Computed values

| compound | space group | experiment | method | remark | result |
|---|---|---|---|---|---|
| Ga$_{2}$In$_{2}$S$_{3}$Se | P3m1 | - | PBE+D3(BJ) | - | reciprocal of the direction-averaged inverse hole effective mass 0.284 m_0 |
| rock-salt zirconium nitride | - | volume = 11.99 Å³/atom (diffraction) | RPBE | - | mean atomic volume 12.4 Å³ per atom |
| ZnMgSe$_{2}$ | R3m | - | PBEsol | without LO-TO splitting | highest-frequency Γ mode without LO–TO splitting 293 cm^-1 |
| Cu$_{4}$NbTi | F$\bar{4}$3m | - | PBEsol | doubtful | magnetic moment 0.42 μB/atom |